Benchmark for BaPuO3 (Pnma)

### Formation energy
| source | value | notes |
|---|---|---|
| r²SCAN+U | -3.381 eV/atom | calculated |
| r2SCAN | -3.34 eV/atom | calculated |
| r²SCAN+rVV10 | -3.387 eV/atom | calculated |
| experiment | -1661 kJ/mol, or -3.443 eV per atom | formation enthalpy, a second-law value, by Knudsen-cell mass spectrometry |

### Volume
| source | value | notes |
|---|---|---|
| r²SCAN+U | 16.91 Å³/atom | calculated |
| r2SCAN | 16.85 Å³/atom | calculated |
| r²SCAN+rVV10 | 16.64 Å³/atom | calculated |
| experiment | 16.84 Å³/atom | diffraction |